1. LiRa2ReO6 (Fm-3m): hybrid DFT (HSE06) calculated min. direct gap 3.236 eV
2. monoclinic Y₂NiZnO₆ (yttrium nickel zinc oxide) (C2/m): hybrid DFT (HSE06) calculated min. direct gap 2.843 eV, hole effective mass (harmonic mean over directions) 0.853 m0
3. trigonal ZrTiS₂Se₂ (P3̄m1): HSE06+D3(BJ) calculated min. direct gap 0.963 eV
4. NiAs-type BeSe, at 2 GPa: HISS calculated min. direct gap 3.767 eV, hole effective mass (harmonic mean over directions) 0.370 m0 [experimental value: BeSe (zincblende, F-43m) at ambient pressure: smallest direct gap = 5.5 eV (direct gap at zone centre)]
5. YScN2 (C2/m), -4.5% uniaxial strain along [010]: DFT (r2SCAN) calculated min. direct gap 0.750 eV
6. monoclinic K₂Li₂HfS₄ (potassium lithium hafnium sulfide) (C2/m), +2.25% shear strain between [010] and [001]: DD-RSH-CAM calculated min. direct gap 3.217 eV
7. InAl3BAs5 (R3m), +0.75% shear strain between [11-20] and [1-100]: hybrid DFT (HSE06) calculated min. direct gap 0.248 eV
8. rhombohedral TlSbSeTe (R3m): hybrid DFT (HSE06) calculated min. direct gap 0.442 eV, hole effective mass (harmonic mean over directions) 0.184 m0
9. rhombohedral YIrH₆ (yttrium iridium hydride) (R3̄m): hybrid DFT (HSE06) calculated min. direct gap 3.775 eV
10. triclinic C₁₆H₁₀O₄S₁₀ (P1̄), at 1 GPa: HSE06+D3(BJ) (remark: doubtful: the cell isn't fully relaxed) calculated min. direct gap 1.438 eV
11. orthorhombic In₂Ga₃P₅ (indium gallium phosphide) (Imm2), +1.6% biaxial strain in the (100) plane: hybrid DFT (HSE06) calculated min. direct gap 1.617 eV, hole effective mass (harmonic mean over directions) 0.237 m0, energy relative to the unstrained structure 6.012 meV atom⁻¹, average in-plane normal stress (+ tensile, − compressive) 2.641 GPa [experimental value: Ga0.6In0.4P (alloy, F-43m): optical gap = 1.85 eV (continuous film 3-3.5 nm thick on GaP(111), ion-implanted and annealed, light absorption edge extrapolation)]
12. rhombohedral Ga₃InBP₅ (R3m), -2.25% biaxial strain in the (11-20) plane, other dimensions held: hybrid DFT (HSE06) calculated min. direct gap 0.914 eV, energy relative to the unstrained structure 15.35 meV atom⁻¹, average in-plane normal stress (+ tensile, − compressive) -5.771 GPa
13. orthorhombic CdZnO₂ (cadmium zinc oxide) (Pmmn), on the lattice of MgZnO2: DFT (PBEsol) calculated min. direct gap 0.523 eV
14. rhombohedral Hg₃MgS₂Se₂ (R3m): PBE0-1/3 calculated min. direct gap 1.665 eV
15. tetragonal RbInHf₂O₆ (rubidium indium hafnium oxide) (P4/mmm): DFT (PBEsol) calculated min. direct gap 1.611 eV
16. triclinic C₆H₅IN₂ (P1̄): DFT (LDA) calculated min. direct gap 1.211 eV
17. stannite CdCu₂SiTe₄ (I4̄2m), -1.5% biaxial strain in the (100) plane: SOGGA11-X calculated min. direct gap 2.917 eV
18. InAlPAs (Pmm2), at 6 GPa: HSE06@PBE calculated min. direct gap 2.161 eV
19. triclinic InTeO₃H (P1̄): MGGAC calculated min. direct gap 2.704 eV
20. monoclinic Al₂SrO₄: RS-DDH calculated min. direct gap 7.602 eV [experimental value: optical gap = 6.5 eV (onset of fundamental absorption in VUV spectra)]
21. tetragonal Na₂ZnSnSe₄ (sodium zinc tin selenide) (I4̄2m): AM05 calculated min. direct gap 1.583 eV
22. tetragonal Sc₂KRbSb₂O (I4mm): hybrid DFT (HSE06) calculated min. direct gap 0.531 eV
23. orthorhombic Sr₂Cu₂O₅ (strontium copper oxide) (Pbam), -3% uniaxial strain along [001]: hybrid DFT (HSE06) (remark: doubtful) calculated min. direct gap 1.015 eV
24. monoclinic Al₃GaO₄ (aluminum gallium oxide) (C2), -1% biaxial strain in the (001) plane: DFT (r2SCAN) calculated min. direct gap 2.857 eV